First-principles data

MS2 run on spinel Na2WO4 finished: lattice constant a = 9.086 Å; vs experimental value: a = 9.13 Å (spinel, 298 K)
BLYP run on CaTe2O5 [P21/c] finished: lattice constant a = 10.008 Å, lattice constant b = 6.083 Å, lattice constant c = 11.223 Å, cell angle β = 112.43 degrees
r2SCAN+D4 run on farringtonite (Mg3(PO4)2) finished: lattice constant a = 5.077 Å, lattice constant b = 8.169 Å, lattice constant c = 8.815 Å, cell angle β = 121.15 degrees; vs experimental value: a = 5.075, b = 8.236, c = 8.831 Å (powder XRD, on the paper's own axes)
revPBE run on Th3N4 [R-3m] finished: lattice constant a = 3.889 Å, lattice constant c = 27.693 Å; vs experimental value: a = 3.871, c = 27.385 Å (Al4C3 type, 298 K, X-ray powder diffraction)
r2SCANh run on LaPO4 [P21/c] finished: lattice constant a = 6.502 Å, lattice constant b = 7.085 Å, lattice constant c = 8.285 Å, cell angle β = 126.44 degrees; vs experimental value: a = 6.839, b = 7.075, c = 6.508 Å (monazite, P21/n setting, powder XRD, on the paper's own axes)
BEEF-vdW run on FeAl2O4 [Fd-3m] finished: lattice constant a = 8.233 Å; vs experimental value: a = 8.12 Å (H1_1 (spinel type), diffraction)
BEEF-vdW run on Pb2V2O5(SeO3)2 [P-1] finished: lattice constant a = 7.018 Å, lattice constant b = 7.344 Å, lattice constant c = 10.183 Å, cell angle α = 97.50 degrees, cell angle β = 92.93 degrees, cell angle γ = 94.97 degrees
vdW-DF-cx run on perovskite KZnF3 [Pm-3m] finished: lattice constant a = 4.072 Å; vs experimental value: a = 4.05 Å
LAK run on monoclinic CrCl3 finished: lattice constant a = 6.062 Å, lattice constant b = 10.488 Å, lattice constant c = 6.149 Å, cell angle β = 108.68 degrees; vs experimental value: a = 5.967, b = 10.332, c = 6.131 Å (single crystal, 293 K, single-crystal X-ray diffraction, on the paper's own axes)
LAK run on Pd3P2S8 [P-3m1] finished: lattice constant a = 7.161 Å, lattice constant c = 7.318 Å; vs experimental value: a = 6.836, c = 7.239 Å (diffraction)
PBE0 run on Rh2S3 [Pbcn] finished: lattice constant a = 8.450 Å, lattice constant b = 5.971 Å, lattice constant c = 6.134 Å; vs experimental value: a = 8.462, b = 5.985, c = 6.138 Å (diffraction, on the paper's own axes)
MS2 run on KB3O5 [P2_1/c] finished: lattice constant a = 9.337 Å, lattice constant b = 6.642 Å, lattice constant c = 21.126 Å, cell angle β = 94.13 degrees